When a random substitutional alloy of Sb1.5Bi0.5MgO6 (P4_2/mnm, #136) is calculated with r2SCAN, the cell volume per atom is 12 Å3/atom.
When a random substitutional alloy of Ba0.762Sr0.238TiO3 (Pm-3m, #221) is calculated with r2SCAN (remark: The cell didn't keep the structure that is given, since the atoms of one kind of site moved 0.12 Å together, so its values are those of a distorted form), the cell volume per atom is 13 Å3/atom.
We ran r²SCAN+rVV10 on a random substitutional alloy of HfTe0.519S1.481 (P-3m1, #164) and found that its cell volume per atom is 25 Å3/atom.
When a random substitutional alloy of La3Ir0.25Nb0.75O7 (Cmcm, #63) is calculated with r2SCAN, the cell volume per atom is 15 Å3/atom.
In experiments on ReCl3 (R-3m), the volume is 26.13 Å³/atom (diffraction). When ReCl3 (trirhenium nonachloride) (R-3m, #166) is calculated with r²SCAN+rVV10, the cell volume per atom is 25 Å3/atom.
We ran r2SCAN on a random substitutional alloy of Zr5Ge0.75Ga2.25 (P6_3/mcm, #193) and found that its cell volume per atom is 20 Å3/atom.
We ran r2SCAN on a random alloy of Gd0.75Y0.25VO4 (I41/amd) and found that its cell volume per atom is 14 Å3/atom.
We ran r²SCAN+rVV10 on a random substitutional alloy of Sn0.067Pb0.933Se (Fm-3m, #225) and found that its cell volume per atom is 29 Å3/atom.
When La3Mg2Au3Tl (Amm2, #38) is calculated with r2SCAN, the cell volume per atom is 26 Å3/atom.
Experimentally, MoTe2 (P63/mmc) has a volume of 24.96 Å³/atom (diffraction). When 1T'-molybdenum(IV) telluride is calculated with r²SCAN+rVV10, the cell volume per atom is 26 Å3/atom.
We ran r2SCAN on Ca3Ti2O7 (Cmc21) and found that its cell volume per atom is 12 Å3/atom.
When full-Heusler Pd2MnGe is calculated with r2SCAN, the cell volume per atom is 15 Å3/atom.